trigonal ordered ZnS$_{0.25}$Se$_{0.25}$Te$_{0.5}$ in P3m1 / DFT (PBE) / calculated minimum vertical band gap 0.296 eV
orthorhombic AgCuO in Cmme / DFT (PBEsol) / calculated minimum vertical band gap 0.300 eV
HfSnO4 in Pnc2 / PBE0@PBE / calculated minimum vertical band gap 5.569 eV
orthorhombic KScHf$_{2}$O$_{6}$ in Amm2 / HSE06+D3(BJ) / calculated minimum vertical band gap 5.557 eV
defect chalcopyrite HgGa$_{2}$Te$_{4}$ / DFT (PBE) / calculated minimum vertical band gap 0.753 eV
CdZnO2 in P-4m2, on the lattice of MgZnO2 / HSE03 / calculated minimum vertical band gap 1.376 eV
beta′-MoO$_{3}$, +1% equibiaxial strain in (001) / PBE0 / calculated minimum vertical band gap 3.114 eV [experiment: MoO3 (orthorhombic alpha-MoO3, Pnma): smallest direct gap = 3.2 eV (nanostructure, diffuse reflectance spectroscopy)]
monoclinic ordered Sn$_{0.5}$Ge$_{0.5}$Si$_{2}$N$_{4}$ in Pm, +3% (001) biaxial strain, out-of-plane dimension fixed / HSE06@PBE / calculated minimum vertical band gap 3.788 eV
orthorhombic Li$_{3}$AsO$_{4}$ in Pmn2$_{1}$, +1.5% equibiaxial strain in (001) / r2SCAN+D4 / calculated minimum vertical band gap 4.839 eV
monoclinic ordered Sn$_{0.5}$Ge$_{2.5}$N$_{4}$ in Pm, -3.6% equibiaxial strain in (001) / HSEsol / calculated minimum vertical band gap 3.093 eV
monoclinic CuAsCl$_{4}$ in C2/m, constrained to the CuSbCl$_{4}$ lattice / PBE+D3(BJ) (remark: doubtful: the gap is so narrow that the bands may be crossed or inverted) / calculated minimum vertical band gap 0.117 eV
monoclinic BiBr in C2/m / r2SCAN0 / calculated minimum vertical band gap 2.022 eV
HfS2, sheet / HSE06@PBE / calculated minimum vertical band gap 3.147 eV
SnS2, sheet, +4.5% biaxial strain in its plane / HSE06@PBE / calculated minimum vertical band gap 2.618 eV
trigonal InGa$_{2}$Al$_{3}$N$_{6}$ in P3m1, -1.6% equibiaxial strain in (10$\bar{1}$0) / PBE+D3 / calculated minimum vertical band gap 1.362 eV
rutile HfO2 in P42/mnm / DFT (PBE) / calculated minimum vertical band gap 4.018 eV [experiment: HfO2 (monoclinic, P21/c): smallest direct gap = 5.61 eV (powder, 300 K, diffuse reflectance)]